DFT results

C14 Mn2Sc | B3LYP | net magnetization 0.01 μB/atom
pyrophanite (MnTiO3) (R-3) | PBE+D3 (remark: D3 may have made this false; without LO-TO splitting) | highest optical phonon frequency at Γ 632 cm-1; vs expt.: highest zone-centre phonon 684 cm⁻¹ (ilmenite, ceramic, 300 K, Raman spectroscopy)
magnesite (MgCO3) (R-3c) | r2SCANh | lattice parameter a 4.623 angstrom | unit-cell edge length c 14.923 angstrom; vs expt.: a = 4.633, c = 15.016 Å (magnesite)
BeTe (F-43m, No. 216) | vdW-DF3-opt2 | volume 22.4 Å³ per atom
nickelphosphide (Ni3P) | HSEsol | volume 10.5 Å³ per atom; vs expt.: volume 10.98 Å³/atom (diffraction)
B2 RhY (Pm-3m, No. 221) | LAK | lattice parameter a 3.477 angstrom; vs expt.: a = 3.41 Å (CsCl type, 298 K)
EuO (Fm-3m, No. 225) | HSE06 | theoretical energy gap 0.22 eV; vs expt.: band gap 1.12 eV (between 4f and 5d states)
Ni3Ta (P2_1/m, No. 11), on the r2SCAN structure | RPA | formation enthalpy -0.32 eV per atom
K2Hg(CN)4 (Fd-3m) | AM05 | bulk modulus K 14 GPa
B2Mg3O6 (Pnnm, No. 58) | r2SCAN0 | optical dielectric constant 2.63
rock-salt EuTe (Fm-3m, No. 225) | PBE | bulk modulus K 34 GPa; vs expt.: bulk modulus 40 GPa (high-pressure compression)
ThSi2-type BaGe2 (I41/amd) | revTPSS | volume 27.5 Å³ per atom; vs expt.: volume 27.76 Å³/atom (diffraction)
rock-salt CsH | r2SCAN+D4 | C33 26.9 GPa | C44 4.5 GPa | C66 4.5 GPa
BaEr2O5Zn (Pnma, No. 62) | PBE0 | volume 13.5 Å³ per atom; vs expt.: volume 13.61 Å³/atom (diffraction)
CdCu3O12Ti4 (Im-3, No. 204) | PBE0 | theoretical smallest direct band-gap energy E_g,dir 4.15 eV
TiBe12 (I4/mmm) | revTPSS | formation enthalpy -0.15 eV per atom
spinel CdFe2O4 (Fd-3m, No. 227) | r2SCAN+U | formation enthalpy -1.58 eV per atom; vs expt.: formation enthalpy -1065 kJ/mol, or -1.5769 eV/atom (298 K)
half-Heusler HoNiSb | rev-vdW-DF2 | lattice parameter a 6.289 angstrom; vs expt.: a = 6.29 Å (diffraction)
β-pyrochlore CsO6Os2 | LAK | formation enthalpy -1.47 eV per atom
monoclinic CeO4P | HSE06 | volume 12.6 Å³ per atom; vs expt.: volume 12.48 Å³/atom (diffraction)
Heusler InPd2Ti | MS2 | net magnetization 0.00 μB/atom
demicheleite-(Br) (BiBrS) (Pnma, No. 62) | r2SCANh | formation enthalpy -0.64 eV per atom; vs expt.: formation enthalpy -168.2 kJ/mol, or -0.5811 eV/atom (powder, 298 K, decomposition pressure measurements)
weissbergite (S2SbTl) (P-1, No. 2), on the r2SCAN+rVV10 structure | HSE06 | theoretical smallest direct band-gap energy E_g,dir 1.88 eV; vs expt.: smallest direct gap 1.69 eV (300 K, reflectivity)
pretulite (O4PSc) | LAK | volume 10.6 Å³ per atom; vs expt.: volume 10.50 Å³/atom (diffraction)